Compound	Space group	Case	Method	Remark	Result	experimental value
Ba2Pd4CuSn3	P-4m2, tetragonal	Cs-on-Ba substitution, 1 out of 8	PBEsol	-	density of states within about 0.4 eV of the Fermi level 0.569 states/eV per atom	-
PtNi2Cu5	I4/mmm, tetragonal	-	r2SCAN	without LO-TO splitting	highest zone-center phonon 268 cm-1	-
ordered In0.875Ga0.125As0.75Sb0.25	Pm, monoclinic	Hg-on-In substitution (site 4 of 7), 14.3% Hg doping	HSE06	-	computed gap between filled and empty levels 0.000 eV	-
Ba3Au	R-3m	(11-20) surface, 11.5 Å film	MVS	-	computed band gap 0.00 eV	-
Nb4Rh(0001) surface	R-3m, rhombohedral	13.8-Å-thick slab	HSE06	-	density of states within about 0.2 eV of the Fermi level 0.606 states/eV per atom	-
ordered RbNa0.5Li0.5CuAs	Pm, monoclinic	-	LDA	-	volume 24.3 Å³/atom	-
Ba2UZnO6	Fm-3m, cubic	-	HSE06	-	lattice constant a 8.391 Å	a = 8.397 Å (experimental value quoted from Galasso)
Sc7Rh2Se2(010) surface	Imm2, orthorhombic	7.0-Å-thick slab	HSE06	-	work function 3.63 eV	-